DFT results

CuScO2 [C2/m, no. 12]
functional: r²SCAN
computed band gap: 2.51 eV
observed: CuScO2 (phase not stated): optical gap 3.3 eV

orthorhombic HgO, shear strain of +1.12% between the [100] and [001] directions
functional: r2SCAN+rVV10
computed band gap: 1.61 eV
observed: unstrained HgO (Pnma): band gap 2.2 eV (at an unstated temperature)

Al3YC3 [P63/mmc, no. 194], with the lattice vectors of ScAl3C3
functional: HSE
computed band gap: 0.46 eV

CuBiO2 [P63/mmc, no. 194]
functional: TPSSh
computed band gap: 1.15 eV